crystal	space group	method	remark	result	experiment
Y2NbO4N	Pnma	r²SCAN+rVV10	-	energy of formation -3.2 eV/atom	-
PbMgBa	#129	r²SCAN+rVV10	-	energy of formation -0.6 eV/atom	-
NaKTeS2	#36	r²SCAN	-	net moment 0.0 μB/atom	-
scheelite-type PbWO4	I41/a	the Bethe-Salpeter equation (on r²SCAN's bands)	-	total oscillator strength of the first bright exciton 5.20 per nm³; height of the lowest singlet exciton above the lowest triplet 132.7 meV; binding energy of the lowest singlet exciton by the Bethe-Salpeter equation 0.572 eV; height of the first bright exciton above the lowest singlet 0.000 meV	-
Ti2CN	#166	PBEsol, fully quasi-harmonic	-	mean linear thermal expansion at 300 K in the full quasi-harmonic approximation by PBEsol 6.6 10⁻⁶/K	TiC0.5N0.5 (alloy, Fm-3m): linear thermal expansion coefficient 8.8 10⁻⁶/K (298 to 1273 K, high-temperature powder XRD)
PtKB	#64	r²SCAN	-	energy of formation -0.3 eV/atom	-
Ga4Li3	#115	GGA-PBEsol	-	logarithmic mean energy of the phonons that couple 17.8 meV; product of λ and the phonons' mean square energy 166 meV²	-
Tl6CaSr	#123	r²SCAN, at 300 K with vibrations	-	volume at 300 K with vibrations by r2SCAN 30.05 Å³ per atom	-
Sn2OS	P4/nmm	r²SCAN+rVV10	-	energy of formation -0.9 eV/atom	-
Be2ZnN2	#166	r²SCAN	-	net moment 0.0 μB/atom	-
W2O3(BO3)2	Pba2	r²SCAN	-	energy of formation -2.4 eV/atom	-
In3AsSe2Br2	#44	r²SCAN+rVV10	-	energy of formation -0.7 eV/atom	-
NaHg2	P6/mmm	r²SCAN, from the optical spectrum	-	plasma energy of the free electrons 6.49 eV	-
HfNBr	#59	r²SCAN, of the electrons alone, at long wavelengths	-	birefringence 0.476; refractive index 2.217	-
TaI2Cl2	#71	r²SCAN+rVV10 with independent particles and HSE06's gap	-	electronic permittivity by independent particles 5.73; limiting solar efficiency of a film 500 nm thick 12.3 %; absorption coefficient at 589 nm 0.44 per μm	-
Hf2NaS4	#10	r²SCAN, for the best-conducting or the mean polarisation	-	energy of the lowest plasmon for the best-conducting or the mean polarisation 1.50 eV	-
TiRb4O4	#82	r²SCAN	-	energy of formation -2.1 eV/atom	-
YbPdSn	Pnma	r²SCAN	-	volume 22 Å³/atom	-
HgCs2I4	#139	r²SCAN	-	computed band gap 0.7 eV	-
PtLi2H2	#139	GGA-PBEsol	-	resistivity at 300 K of a square wire 8 nm wide, with spin-orbit coupling 13.1 μΩ cm	-
HfK4Te4	#62	r²SCAN+rVV10	-	density 3.80 g/cm³; energy above competing phases -10 meV/atom; cohesive energy 3.46 eV/atom	-
PbRuSrH6	#216	r²SCAN	-	density 6.22 g/cm³; energy above competing phases 35 meV/atom; cohesive energy 3.08 eV/atom	-
Ti3Mo2Ga3H	P63/mcm	r²SCAN	-	density 7.09 g/cm³; energy above competing phases 15 meV/atom; cohesive energy 4.43 eV/atom; states at Fermi level 0.67 per eV per atom	-
NbAgNa2Se4	#5	r²SCAN+rVV10	-	volume 24 Å³/atom	-
CuLiO	#139	r²SCAN+U	-	quadrupole coupling of ⁷Li 0.241 MHz	-
NaBaP	P-62m	r²SCAN	-	mean electron mass 0.44 m_e	-
Ba2BiSb2	C2/m	r²SCAN+rVV10	-	field gradient Vzz at Bi -130.28 10²¹ V/m²; asymmetry η of the gradient at Bi 0.30; frequency of ²⁰⁹Bi's highest NQR line 219.9 MHz	-
NaVO3	R-3	HSE	-	computed least direct gap 4.09 eV	NaVO3 (C2/c): band gap 3.1 eV (powder, 295 K, diffuse reflectance)
SrI2	#62	r²SCAN+rVV10	-	density 4.47 g/cm³; energy above competing phases -695 meV/atom; cohesive energy 3.56 eV/atom	SrI2 (Pbca): density 4.55 g/cm³, cohesive energy 224.2 kcal/mol
AlCu2Mg	#225	r²SCAN	-	width of the hyperbolic range of photon energy 0.00 eV; chroma C* 9; lightness L* 85; redness a* -1; yellowness b* -9; least plasma energy over polarisations 7.77 eV	-
Bi2Pt2Li3	#115	r²SCAN+rVV10, for the best-conducting or the mean polarisation	above a zero of ε1 at 2.47 eV that is too damped to count	energy of the lowest plasmon for the best-conducting or the mean polarisation 13.79 eV	-
MgIn2SnP4	I-4	r²SCAN+rVV10	-	computed Kane energy of the transition across the least direct gap 6.07 eV; computed height of the onset of absorption above the band gap 0.08 eV	-